First-principles data

DFT-LDA gives Sn<sub>2</sub>ReTiS<sub>8</sub> (C2/m, monoclinic) an average volume per atom of 21 Å³/atom.
AM05 predicts that In<sub>6</sub>Hg<sub>3</sub>Hf<sub>2</sub>La (C2/m, monoclinic) has an average volume per atom of 22 Å³/atom.
HSE06 hybrid DFT predicts that Ga<sub>4</sub>BAs<sub>5</sub> (I-4m2, tetragonal) (under uniaxial strain of +2% in the [100] direction) has an average volume per atom of 21 Å³/atom.
SG4 predicts that LaKCs<sub>2</sub>I<sub>6</sub> (Fm-3m, cubic) has an average volume per atom of 54 Å³/atom.
r²SCAN+SOC predicts that Li2RaGeSe4 (I-42m) has an average volume per atom of 27 Å³/atom.
DFT (PBEsol) predicts that Ga2Al3As5 (I-4m2) has an average volume per atom of 23 Å³/atom.
HSE06 hybrid DFT gives α-WO<sub>3</sub> (P4/nmm, tetragonal) ((100) plane strained biaxially by -1.2%) an average volume per atom of 14 Å³/atom. Measurements on unstrained WO3 (P4/nmm) find a volume of 13.83 Å³/atom (diffraction).
DFT (PBEsol) gives Zn2STe (P3m1) (-1.5% uniaxial strain along [0001]) an average volume per atom of 23 Å³/atom.
r2SCAN meta-GGA predicts that AlCo<sub>2</sub>Si (Immm, orthorhombic) has an average volume per atom of 11 Å³/atom.
DFT-LDA gives RuTiLiSb (F-43m, cubic) an average volume per atom of 15 Å³/atom.
optB86b-vdW predicts that Te (Fmmm, orthorhombic) has an average volume per atom of 31 Å³/atom. In the lab, Te (P3121) shows a volume of 34.00 Å³/atom (diffraction).
PET-OMat-S (machine-learned potential) gives MoNiO<sub>3</sub> (R-3, rhombohedral) ((0001) plane strained biaxially by +2%) (remark: doubtful: it relaxed to a cell whose proportions differ from the given one's by over 8%) an average volume per atom of 11 Å³/atom.